Calculated properties

Formula  Space group  Case  Functional  Remark  Result  experimental value
Li3BaGaTe4  P-43m  -  DFT (PBEsol)  -  lattice parameter a 6.639 Å  -
ZrTiN2O  Cc  -  DFT (PBE)  -  lattice parameter a 9.089 Å; lattice parameter b 5.415 Å; c-axis lattice parameter 5.755 Å; density 5.158 g/cm3; mean nearest-neighbor separation 1.966 Å; angle between the a and c axes of the conventional cell 123.6 deg  -
gamma-CuTi-type ZrAg  -  -  DFT (r2SCAN)  -  lattice parameter a 3.482 Å; c-axis lattice parameter 6.600 Å  a = 3.471, c = 6.603 Å (B11)
pyrochlore cadmium pyrotantalate  -  Bi_Cd defect, 1 in 8  DFT (PBEsol)  -  lattice parameter a 10.43 Å; average distance from the dopant site to its 2 nearest neighbors 2.376 Å; ΔV/V (per-atom volumes) 1.134 %  -
MgO  P42/mnm  Ga substituting for Mg, 1 in 16  DFT-LDA  -  lattice parameter a 5.471 Å; c-axis lattice parameter 3.245 Å; average distance from the dopant site to its 4 nearest neighbors 1.889 Å; ΔV/V (per-atom volumes) 0.965 %  -
SnSi3Ge4  Pmm2  -  DFT (PBE)  -  lattice parameter a 4.064 Å; lattice parameter b 8.146 Å; c-axis lattice parameter 5.747 Å  -
PZT 50/50  Pmm2  -  DFT (PBEsol)  -  lattice parameter a 4.008 Å; lattice parameter b 7.932 Å; c-axis lattice parameter 4.274 Å  -
sodium molybdate  I41/amd  N_O defect, 1 in 16  DFT (r2SCAN)  -  lattice parameter a 6.416 Å; c-axis lattice parameter 9.101 Å; mean dopant–nearest-neighbour distance 1.844 Å; ΔV/V (per-atom volumes) 0.981 %  -
Cd3Se2Te  P3m1  -  DFT (PBE)  -  lattice parameter a 4.486 Å; c-axis lattice parameter 10.98 Å  -
Mg2SnSiN4  I-4  Ga substituting for Sn, 1 in 4  DFT (PBE)  -  lattice parameter a 4.726 Å; c-axis lattice parameter 8.804 Å; average distance from the dopant site to its 4 nearest neighbors 1.981 Å; ΔV/V (per-atom volumes) -1.464 %  -
Li2CoCl4  Cmmm  -  DFT (PBEsol)  doubtful: the run may have ended in a false, metastable or unconverged electronic or spin state  lattice parameter a 7.155 Å; lattice parameter b 10.04 Å; c-axis lattice parameter 3.561 Å  a = 7.139, b = 10.19, c = 3.594 Å (low temperature orthorhombic, 3.5 K, neutron powder diffraction, on the paper's own axes)
Sc2OSSe  P63mc  -  DFT (PBEsol)  -  lattice parameter a 3.545 Å; c-axis lattice parameter 15.95 Å  -